Calculated properties

| crystal | symmetry | system | method | remark | result | measured |
|---|---|---|---|---|---|---|
| indium gallium aluminum nitride InGaAlN3 | #8 | - | EV93 | - | calculated smallest direct gap 1.528 eV | - |
| WMo3S8 | P-6m2 | +2.25% shear strain between [1-100] and [0001] | GFN1-xTB (tight binding) | doubtful: it relaxed to a cell whose proportions differ from the given one's by over 8% | energy relative to the unstrained cell 0.212 meV/atom; shear stress 0.168 GPa | - |
| magnesium cadmium zinc oxide MgCd2Zn2O5 | #160 | -2% biaxial strain in the (10-10) plane | DFT (PBEsol) | - | energy relative to the unstrained cell 5.356 meV/atom; mean in-plane stress, positive in tension -3.151 GPa | - |
| SrCuO6I | #149 | - | r²SCAN+D4 | - | volume 13.5 Å³ per atom | - |
| VPd2Cu | I4/mmm | - | BLYP | - | net moment 0.00 μB per atom | - |
| In3GaP3As | #38 | +3% biaxial strain in the (001) plane, other dimensions held | hybrid DFT (HSE06) | - | calculated band gap 0.79 eV | - |
| Al2SSe2 | #9 | +2% biaxial strain in the (010) plane, other dimensions held | DFT-LDA | - | calculated band gap 2.42 eV | - |
| fluorite CaF2 | - | +1.5% uniaxial strain along [110] | PET-OMat-S (machine-learned potential) | - | energy relative to the unstrained cell 0.874 meV/atom; uniaxial stress, positive in tension 1.322 GPa | - |
| Y2O2BrI | #99 | - | DFT-LDA | - | lowest optical phonon at the zone centre (negative if imaginary) 67.84 cm⁻¹ | - |
| Lu2S2Te | #71 | on the lattice of Sc2S2Te | optB88-vdW | - | calculated band gap 1.11 eV | - |
| lithium lanthanum aluminum oxide Li2LaAlO4 | #121 | - | DFT (PBEsol) | - | energy of formation -2.80 eV per atom | - |
| intermetallic PtAu3 | #12 | +2.4% biaxial strain in the (001) plane, other dimensions held | DFT (r2SCAN) | - | mean distance to the nearest neighbour 2.876 Å; shortest distance from Pt to its first shell of neighbours 2.885 Å; longest distance from Pt to its first shell of neighbours 3.010 Å | - |
| cesium hafnium selenide Cs2HfSe3 | #63 | - | MACE-MPA-0+D3(BJ) (machine-learned potential) | without LO-TO splitting | top optical phonon 258 cm⁻¹ | - |
| MgCd2Se3 | Cmc21 | +2% biaxial strain in the (001) plane, other dimensions held | MGGAC | - | calculated smallest direct gap 2.433 eV | - |
| yttrium nitride Y2N | #141 | - | DFT (r2SCAN) | without LO-TO splitting | top optical phonon 364 cm⁻¹ | - |
| In2Al3As3P2 | #44 | - | DFT (r2SCAN) | - | longest distance from P to its first shell of neighbours 2.539 Å | - |
| MoTeS4 | #10 | +3% biaxial strain in the (100) plane, other dimensions held | optB88-vdW | - | calculated band gap 0.00 eV | - |
| lithium gadolinium platinum germanide LiGdPtGe2 | #119 | - | DFT (PBEsol) | - | elastic constant C13 82.98 GPa; elastic constant C33 188.2 GPa; elastic constant C44 63.80 GPa; largest spin moment on one atom 7.022 μB; Poisson's ratio (Hill average) 0.280; longitudinal speed of sound in a polycrystal 4.304 km/s | - |
| Hf3S3Se2Te | #156 | - | HSEsol+SOC | - | calculated band gap 0.00 eV | - |
| hafnium tantalum oxide HfTaO4 | #109 | - | PET-OMat-S (machine-learned potential) | - | elastic constant C44 87.98 GPa; Poisson's ratio (Hill average) 0.328; longitudinal speed of sound in a polycrystal 6.027 km/s; transverse speed of sound in a polycrystal 3.047 km/s; elastic Debye temperature 439.7 K | - |
| intermetallic PdCuGa2 | #225 | - | hybrid DFT (HSE06) | - | density of states within about 0.2 eV of the Fermi level 0.164 states/eV per atom; mean Fermi velocity 14.72 10⁵ m/s | - |
| intermetallic Zr2Al | #140 | - | v2-sregTM | - | density of states within about 0.2 eV of the Fermi level 1.143 states/eV per atom | - |
| tantalum silicide Ta2Si | #140 | +2.4% uniaxial strain along [100] | DFT (PBEsol) | - | density of states within about 0.2 eV of the Fermi level 0.556 states/eV per atom; energy relative to the unstrained cell 6.486 meV/atom; uniaxial stress, positive in tension 5.603 GPa | - |
| MgIn2GeN4 | #121 | -1.5% biaxial strain in the (100) plane | hybrid DFT (HSE06) | - | calculated band gap 2.00 eV | - |
| intermetallic La2NdYPd4 | #8 | - | DFT (PBEsol) | - | net moment 0.45 μB per atom | - |
| AlB2PAs2 | #44 | at 15 GPa | DFT (r2SCAN) | - | volume 14.2 Å³ per atom | - |
| sodium lanthanum ruthenium oxide NaLa2RuO6 | #12 | - | DFT (PBEsol) | not the ground state | hole mass (harmonic mean over directions) 2.137 m_e; shear modulus (Hill average) 28.83 GPa; Young's modulus (Hill average) 78.97 GPa; largest spin moment on one atom 1.640 μB; Poisson's ratio (Hill average) 0.369; longitudinal speed of sound in a polycrystal 4.686 km/s | NaLa2RuO6 (monoclinic double perovskite, P21/c): ordered moment = 1.87 μB (for Ru, 4 K, neutron powder diffraction) |
| indium gallium scandium phosphide InGa5ScP7 | #160 | - | optB86b-vdW | doubtful: it includes the strain energy of another functional's geometry | energy of formation -0.43 eV per atom | - |
| cesium strontium cadmium chloride Cs2SrCdCl6 | #225 | - | DFT (PBEsol) | - | volume 31.4 Å³ per atom | - |
| Tl2H2I3Br | #42 | - | DFT (r2SCAN) | without LO-TO splitting | top optical phonon 1251 cm⁻¹ | - |
| Cd2HgMgSe4 | Pmm2 | - | MACE-MPA-0 (machine-learned potential) | without LO-TO splitting | top optical phonon 254 cm⁻¹ | - |
| MgZrIrMn | F-43m | - | DFT (r2SCAN) | - | energy of formation -0.49 eV per atom | - |